With DFT (PBEsol), we obtain for fluorite-type lanthanum dihydride (uniaxial [001] strain of -0.75%) a lowest Γ-point phonon frequency excluding acoustic modes (imaginary reported as negative) of 840.0 1/cm.
With DFT (PBEsol), we obtain for NaTl-type lithium aluminide a lowest Γ-point phonon frequency excluding acoustic modes (imaginary reported as negative) of 272.6 1/cm.
Calculations on Pt3Au in Pm-3m with DFT (PBE) yield a lowest Γ-point phonon frequency excluding acoustic modes (imaginary reported as negative) of 107.2 1/cm.
With DFT (PBEsol), we obtain for GaAl2As3 in Imm2 (at 1.5 GPa) a lowest Γ-point phonon frequency excluding acoustic modes (imaginary reported as negative) of 79.07 1/cm, a mean electronic dielectric constant ε∞ of 10.55 and a polarization-averaged long-wavelength refractive index of 3.248.
With optB88-vdW, we obtain for rock-salt AgF in Fm-3m (-1.2% uniaxial strain along [001]) (remark: doubtful) a lowest Γ-point phonon frequency excluding acoustic modes (imaginary reported as negative) of 158.1 1/cm.
With DFT (LDA), we obtain for ordered ZnSe0.5Te0.5 in P3m1 (ε_biax = +0.75% in the (11-20) plane) a lowest Γ-point phonon frequency excluding acoustic modes (imaginary reported as negative) of 44.58 1/cm.
Calculations on InAlNSb in P3m1 with PET-OMat-S (machine-learned potential) yield a lowest Γ-point phonon frequency excluding acoustic modes (imaginary reported as negative) of 58.66 1/cm.
Calculations on ordered Hg0.5Zn0.5S0.5Se0.5 in R3m (ε_biax = +2% in the (0001) plane) with DFT (LDA) yield a lowest Γ-point phonon frequency excluding acoustic modes (imaginary reported as negative) of 33.26 1/cm.
With MACE-MPA-0+D3(BJ) (machine-learned potential), we obtain for hexagonal gallium monosulfide (ε_biax = -1% in the (0001) plane) a lowest Γ-point phonon frequency excluding acoustic modes (imaginary reported as negative) of 24.66 1/cm.
With GFN1-xTB (tight binding), we obtain for Si2GeSn in R3m (+2.4% uniaxial strain along [1-100], other dimensions held) a lowest Γ-point phonon frequency excluding acoustic modes (imaginary reported as negative) of 43.51 1/cm.
Calculations on sodium beryllium arsenide (NaBeAs) in F-43m with DFT (PBE) yield a lowest Γ-point phonon frequency excluding acoustic modes (imaginary reported as negative) of 233.6 1/cm, a mean electronic dielectric constant ε∞ of 9.974, a polarization-averaged long-wavelength refractive index of 3.158 and a birefringence Δn (ne − no) of 0.000.
With DFT (PBE), we obtain for Hf2PtNiGe2 in P-4m2 a lowest Γ-point phonon frequency excluding acoustic modes (imaginary reported as negative) of 104.6 1/cm.
With DFT (LDA), we obtain for tin platinum sulfide (Sn2PtS6) in P-3m1 a lowest Γ-point phonon frequency excluding acoustic modes (imaginary reported as negative) of 35.83 1/cm.
With PET-OMAD-S (machine-learned potential), we obtain for TaZr2CGe2 in P3m1 a lowest Γ-point phonon frequency excluding acoustic modes (imaginary reported as negative) of -107.0 1/cm.
In experiments on ScN (Fm-3m), the electronic permittivity is 8.3 (film, spectroscopic ellipsometry). In experiments on unstrained ScN (Fm-3m), the refractive index is 2.46. Calculations on ScN in P63mc (on the lattice of GaN) with DFT (PBEsol) yield a lowest Γ-point phonon frequency excluding acoustic modes (imaginary reported as negative) of 122.2 1/cm, a mean electronic dielectric constant ε∞ of 6.888, a polarization-averaged long-wavelength refractive index of 2.624 and a birefringence Δn (ne − no) of 0.055.
With PET-MAD-S 1.6 (machine-learned potential), we obtain for ordered Sc0.5In0.5N in P4/mmm (uniaxial [110] strain of -1%) a lowest Γ-point phonon frequency excluding acoustic modes (imaginary reported as negative) of 166.0 1/cm.
With PET-OMat-S (machine-learned potential), we obtain for CoCdSb2S2 in Pm a lowest Γ-point phonon frequency excluding acoustic modes (imaginary reported as negative) of 63.61 1/cm.
Calculations on ordered In0.125Al0.875N in Pm (lattice parameters set to GaAl7N8 values) with DFT (PBE) yield a lowest Γ-point phonon frequency excluding acoustic modes (imaginary reported as negative) of 101.6 1/cm, a mean electronic dielectric constant ε∞ of 4.800 and a polarization-averaged long-wavelength refractive index of 2.191.
With SevenNet-l3i5 (machine-learned potential), we obtain for BaAlPO3F2 in P-62c (remark: doubtful: it relaxed to a cell whose proportions differ from the given one's by over 8%) a lowest Γ-point phonon frequency excluding acoustic modes (imaginary reported as negative) of -525.7 1/cm.
With PET-OMAD-S (machine-learned potential), we obtain for ordered Sn1.5Ge1.5N4 in R-3m a lowest Γ-point phonon frequency excluding acoustic modes (imaginary reported as negative) of 96.86 1/cm.
With PET-OMat-S (machine-learned potential), we obtain for Hg2STe in R3m a lowest Γ-point phonon frequency excluding acoustic modes (imaginary reported as negative) of 17.90 1/cm.
Calculations on Hg3S2Se in P-3m1 with DFT (PBEsol) yield a lowest Γ-point phonon frequency excluding acoustic modes (imaginary reported as negative) of -102.4 1/cm.
With PET-OMAD-S (machine-learned potential), we obtain for zinc gallium antimonide (Zn6GaSb) in P-6m2 a lowest Γ-point phonon frequency excluding acoustic modes (imaginary reported as negative) of 12.91 1/cm.
Calculations on Li3AsO4 in I4/mmm with DFT (PBEsol) yield a lowest Γ-point phonon frequency excluding acoustic modes (imaginary reported as negative) of -208.8 1/cm.